DFT results

formula, symmetry, case, functional, remark, average volume per atom [A^3/atom], observed
BSi2Ta, R3m, at 8 GPa, MACE-MPA-0 (machine-learned potential), doubtful: it relaxed to a cell whose proportions differ from the given one's by over 8%, 12.5, -
Ga3PNSb, Cm, -, MACE-MPA-0 (machine-learned potential), -, 19.7, -
TaNb3N4, R-3m, at 7.5 GPa, DFT (r2SCAN), -, 10.5, -
CdGe2I6, P-3m1, -, r²SCAN+rVV10, -, 35.9, -
PbZn2, P63/mmc, -, PET-OMAD-S (machine-learned potential), -, 19.6, -
HfO4W, P4/mmm, uniaxial strain ε = +0.75% along [001], MACE-MPA-0 (machine-learned potential), -, 10.9, -
VSiC2, P63mc, -2.25% uniaxial strain along [1-100], DFT (r2SCAN), -, 10.8, -
Cl5Nb, Cmcm, -, r²SCAN+D3(BJ)-ATM, -, 25.9, Cl5Nb (C2/m): volume 26.79 Å³/atom (diffraction)
Al3GaO6, R3, -, WC, -, 9.0, -
As3In4P, P-43m, uniaxial strain ε = +1.6% along [111], MS2, -, 27.9, -
pyrite-type GeO2, -, -, DFT-LDA, -, 8.7, GeO2 (P42/mnm): volume 9.21 Å³/atom (diffraction)
rock-salt RbI, Fm-3m, -, SevenNet-0 (machine-learned potential), -, 52.4, volume 49.21 Å³/atom (diffraction)
FePtPdNi, Pmmm, +1.5% biaxial strain in the (010) plane, DFT-LDA, -, 12.8, -
Pd2RuPtSi8, Pmm2, -, PET-OMat-S (machine-learned potential), -, 15.9, -
S3Se5Sn3Ti, P3m1, -, DFT-LDA, -, 22.4, -
HgZn3Se2Te2, P3m1, -3% biaxial strain in the (0001) plane, DFT (PBE), -, 27.1, -